DFT-PBEsol run on InGa2P2As [Imm2], uniaxial strain ε = +1.2% along [100] finished: length of lattice vector a = 4.027 Å, unit-cell parameter b = 3.995 Å, unit cell dimension c = 16.96 Å, crystal density = 4.760 g/cc, average nearest-neighbour interatomic distance = 2.422 Å, shortest bond length from Ga to its first coordination sphere = 2.390 Å
DFT-PBEsol run on Mg2Cd4ZnSe7 [R3m] finished: length of lattice vector a = 4.228 Å, unit cell dimension c = 72.61 Å, crystal density = 4.947 g/cc, average nearest-neighbour interatomic distance = 2.566 Å
PBE+D3(BJ) run on ordered Ta0.5Nb0.5S0.5Se1.5 [P3m1], under biaxial strain of -1.5% in the (0001) plane finished: length of lattice vector a = 3.343 Å, unit cell dimension c = 24.51 Å, crystal density = 7.600 g/cc, average nearest-neighbour interatomic distance = 2.540 Å, shortest bond length from S to its first coordination sphere = 2.457 Å, maximum first-shell S–neighbour separation r_max = 2.459 Å
DFT-PBEsol run on TaZrSi2 [R-3m], under biaxial strain of +1% in the (0001) plane finished: length of lattice vector a = 3.728 Å, unit cell dimension c = 17.76 Å, crystal density = 7.653 g/cc, average nearest-neighbour interatomic distance = 2.589 Å, shortest bond length from Zr to its first coordination sphere = 2.660 Å, maximum first-shell Zr–neighbour separation r_max = 2.660 Å
DFT-r2SCAN run on Ti2Nb3N5 [C2/m], uniaxial strain ε = -1% along [100] finished: length of lattice vector a = 10.19 Å, unit-cell parameter b = 3.056 Å, unit cell dimension c = 7.560 Å, crystal density = 7.216 g/cc, average nearest-neighbour interatomic distance = 2.135 Å, shortest bond length from Nb to its first coordination sphere = 2.169 Å
DFT-PBEsol run on ordered Sc0.25Al0.75N [Pm-3m] finished: length of lattice vector a = 4.188 Å, crystal density = 4.114 g/cc, average nearest-neighbour interatomic distance = 2.094 Å
DFT (LDA) run on ordered Ga0.5Al0.5P [P3m1] finished: length of lattice vector a = 3.816 Å, unit cell dimension c = 12.57 Å, crystal density = 3.322 g/cc, average nearest-neighbour interatomic distance = 2.341 Å
DFT-PBE run on L12 ScPd3 finished: length of lattice vector a = 4.009 Å, crystal density = 9.388 g/cc, average nearest-neighbour interatomic distance = 2.835 Å [observed: a = 3.958 Å (diffraction)]
PBE+U run on Na2Co5Si4O14 [P-1] finished: length of lattice vector a = 5.583 Å, unit-cell parameter b = 7.738 Å, unit cell dimension c = 8.220 Å
DFT-PBEsol run on NiSi [Pmmn], +2.4% uniaxial strain along [010] finished: length of lattice vector a = 2.889 Å, unit-cell parameter b = 3.350 Å, unit cell dimension c = 4.678 Å, crystal density = 6.366 g/cc, average nearest-neighbour interatomic distance = 2.333 Å, shortest bond length from Si to its first coordination sphere = 2.333 Å [observed: NiSi (Pmmn): a = 3.021 Å (synchrotron powder XRD, on the paper's own axes); unstrained NiSi (Pnma): density = 5.92 g/cm³]
PBE+U run on MnSbO4 [C2221] finished: length of lattice vector a = 5.655 Å, unit-cell parameter b = 9.773 Å, unit cell dimension c = 5.653 Å
DFT-PBE run on ordered Cd0.5Zn0.5S0.125Te0.875 [Cm] finished: length of lattice vector a = 19.38 Å, unit-cell parameter b = 4.454 Å, unit cell dimension c = 14.90 Å, crystal density = 5.410 g/cc, average nearest-neighbour interatomic distance = 2.658 Å, conventional-cell β = 128.6 deg
DFT-r2SCAN run on Pt6Si5 [P21/m], uniaxial strain ε = -3% along [010] finished: length of lattice vector a = 6.270 Å, unit-cell parameter b = 3.423 Å, unit cell dimension c = 15.57 Å, crystal density = 13.05 g/cc, average nearest-neighbour interatomic distance = 2.396 Å, shortest bond length from Pt to its first coordination sphere = 2.339 Å [observed: unstrained Pt6Si5 (P21/m): density = 13.373 g/cm³ (X-ray)]
DFT (LDA) run on ordered Mg0.4Zn0.6O [Cm], uniaxial strain ε = +1.5% along [100] finished: length of lattice vector a = 10.70 Å, unit-cell parameter b = 3.201 Å, unit cell dimension c = 7.813 Å, crystal density = 4.684 g/cc, average nearest-neighbour interatomic distance = 1.951 Å, shortest bond length from Zn to its first coordination sphere = 1.952 Å
DFT-r2SCAN run on Au2CuSn3 [C2/m], under biaxial strain of -2.4% in the (100) plane finished: length of lattice vector a = 13.41 Å, unit-cell parameter b = 4.205 Å, unit cell dimension c = 8.940 Å, crystal density = 10.72 g/cc, average nearest-neighbour interatomic distance = 2.677 Å, shortest bond length from Au to its first coordination sphere = 2.625 Å
DFT-PBE run on ordered In0.5Ga0.375Al0.125N [Pm], under biaxial strain of -2% in the (001) plane finished: length of lattice vector a = 7.847 Å, unit-cell parameter b = 3.302 Å, unit cell dimension c = 8.232 Å, crystal density = 6.298 g/cc, average nearest-neighbour interatomic distance = 2.006 Å, shortest bond length from Al to its first coordination sphere = 1.897 Å